DFT results

In experiments on SiO2 (amorphous), the ionisation energy is 9.4 eV. According to r2SCAN+rVV10, a (100) slab of rutile-type SiO2 (4.2 Å thick film) has a VBM depth below vacuum of 9.31 eV. At the rev-vdW-DF2 level, a nanosheet of rhombohedral WS2 (layer count 3) shows an average electron effective mass of 0.66 mₑ. At the PBEsol level, Ga2Al2Sb3As (space group Fmm2) (remark: doubtful: the gap is so narrow that the bands may be inverted) shows an average electron effective mass of 0.11 mₑ. At the SevenNet-0 (machine-learned potential) level, W2MoGeSi5 (space group Cm) shows a mean atomic volume of 14.0 A^3/atom. According to HSE06@PBE, In2GaAl9N12 (space group P31m) has a theoretical electronic band gap of 3.30 eV. At the PBEsol level, a thin (11-20)-oriented layer of HgCdSe2 (approximately 9 Å thick, with Te on the outermost Se sites) shows an EA of 4.27 eV. At the HSE06@PBE level, a nanosheet of WSSe (space group P-3m1) (layer count 4) shows a VBM depth below vacuum of 5.36 eV. According to PBE+D3(BJ), a nanosheet of AgInCl4 (space group C2/m) (1-layer) has an EA of 4.52 eV. As measured, Bi4Te3 (R-3m) has a = 4.444 Å (powder XRD). According to PBE+D3(BJ), pilsenite (Bi4Te3) (space group R-3m) has a lattice parameter a of 4.445 Å and a lattice parameter c of 41.51 Å. According to PBE0, Na2AgCuO4 (space group P-1) has a theoretical largest eigenvalue gap in the neighborhood of the Fermi level of 3.121 eV and a theoretical energy gap between occupied and unoccupied states of 3.121 eV. Experimentally, ZrSSe (alloy, P-3m1) has a band gap of 1.32 eV (optical absorption). At the HSE06@PBE level, ZrSSe (space group P3m1) shows a theoretical electronic band gap of 1.27 eV. According to PET-OMat-S (machine-learned potential), a (11-20) slab of In2CS (space group R3m) (5.8 Å thick film) has a surface energy σ of 0.77 J/m².